Calculations on In3AgFe2 [P4/mmm, No. 123] with optPBE-vdW yield a mean atomic volume of 18.1 A^3/atom.
Calculations on iron(II) carbodiimide [P6_3/mmc, No. 194] with mBEEF (remark: not the ground state) yield a mean atomic volume of 10.6 A^3/atom. When it is measured, the volume is 10.87 Å³/atom (293 K, diffraction).
Calculations on NiAs-type SnPt with AM05 yield a mean atomic volume of 20.0 A^3/atom. In the lab, it shows a volume of 19.81 Å³/atom (diffraction).
Calculations on CrVTa3N5 [R3m, No. 160] with r2SCAN meta-GGA yield a mean atomic volume of 10.1 A^3/atom.